hybrid DFT (HSE06) gives CaPt2As (I-42d) a calculated band gap of 0.0 eV.
HSE06+D3(BJ) gives Hf2SnSe6 (P-31m) a calculated smallest direct gap of 1.024 eV.
PET-MAD-S 1.6 (machine-learned potential) gives CsCuF6 (R-3) an elastic constant C44 of 1.19 GPa, a Poisson's ratio (Hill average) of 0.341, a longitudinal speed of sound in a polycrystal of 2.104 km/s, a transverse speed of sound in a polycrystal of 1.033 km/s and an elastic Debye temperature of 135.0 K.
Experimentally, unstrained Fe3O4 (Fd-3m) has an ordered moment of 3.7 μB (powder, for Fe, 298 K, B (octahedral) site, room temperature uncertain). DFT (PBEsol) predicts that cubic Fe3O4 (under uniaxial strain of +2% in the [110] direction) has a density of states within about 0.4 eV of the Fermi level of 0.509 states/eV per atom, a spin polarisation near the Fermi level of -67.92 %, a largest spin moment on one atom of 3.509 μB, an energy relative to the unstrained cell of 1.914 meV/atom and a uniaxial stress, positive in tension of 3.138 GPa.
DFT (r2SCAN) gives Ga6AlPSb6 (Imm2) a volume of 27 Å³ per atom.
TM gives CoSb2-type IrN2 a mean electron mass of 1.47 electron masses.
DFT (r2SCAN) gives Ni5In3 (Cmmm) (+0.8% biaxial strain in the (010) plane) a lattice constant a of 7.035 Å, a lattice constant b of 7.926 Å, a lattice constant c of 4.018 Å, a density of 9.457 g/cm³, a mean distance to the nearest neighbour of 2.600 Å and a shortest distance from Ni to its first shell of neighbours of 2.568 Å.
revTPSS gives Nb2SiC (P63/mmc) (-1% (0001) biaxial strain) a calculated band gap of 0.0 eV.
DFT (r2SCAN) gives YMnC2 (Cmcm) (FM configuration) a density of states within about 0.4 eV of the Fermi level of 0.239 states/eV per atom, a spin polarisation near the Fermi level of -25.03 % and a largest spin moment on one atom of 1.947 μB.
DFT-LDA predicts that CoBiS3 (C2/m) has a lowest optical phonon at the zone centre (negative if imaginary) of 62.64 cm⁻¹.
PBEsol+DMFT predicts that VHf3S7Se (P3m1) has a calculated band gap of 0.0 eV.
hybrid DFT (HSE06) predicts that V4ZnAlC2 (P-6m2) (under uniaxial strain of +2% in the [1-100] direction) has a density of states within about 0.2 eV of the Fermi level of 0.390 states/eV per atom, an energy relative to the unstrained cell of 3.971 meV/atom and a uniaxial stress, positive in tension of 5.972 GPa.
In the lab, MgGeN2 (Pna21) shows a band gap of 4.28 eV (film, optical transmittance). hybrid DFT (HSE06) gives MgGeN2 (R-3m) a calculated band gap of 3.9 eV.
DFT (r2SCAN) predicts that LaCoH5 (Immm) has a longest distance from H to its first shell of neighbours of 1.907 Å.
PBEsol+DMFT gives TaVZr2Se8 (P-1) a calculated band gap of 0.0 eV.
DFT (PBEsol) predicts that Pb4SbBr5 (C2/m) has a calculated smallest direct gap of 0.925 eV.
DFT-LDA predicts that Ni7Ge (P-6m2) has a net moment of 0.2 μB per atom.
hybrid DFT (HSE06) gives BaGe2 (P-3m1) (remark: doubtful: it includes the strain energy of another functional's geometry) an energy of formation of -0.6 eV per atom.
LMBJ predicts that Sr2AgSb (Fm-3m) has a calculated smallest direct gap of 0.524 eV.
PET-MAD-S 1.6 (machine-learned potential) gives Hg2Zn4SSe5 (Cm) a shear modulus (Hill average) of 23.14 GPa, a Young's modulus (Hill average) of 61.13 GPa, a Poisson's ratio (Hill average) of 0.321, a longitudinal speed of sound in a polycrystal of 3.763 km/s, a transverse speed of sound in a polycrystal of 1.932 km/s and an elastic Debye temperature of 222.3 K.
SevenNet-l3i5 (machine-learned potential) predicts that Mo3Si4C7 (R3m) (P = 2.5 GPa) has a volume of 11 Å³ per atom.
In experiments on Co2P (Pnma), the volume is 10.92 Å³/atom (diffraction). DFT-LDA predicts that Co2P (I4/mmm) has a volume of 11 Å³ per atom.
HSE06+D3(BJ) predicts that Pb4H6Cl10Si4 (P-1) has a calculated smallest direct gap of 3.052 eV and a hole mass (harmonic mean over directions) of 5.151 m_e.
rSCAN gives InGa3PSb3 (Amm2) an energy of formation of -0.3 eV per atom.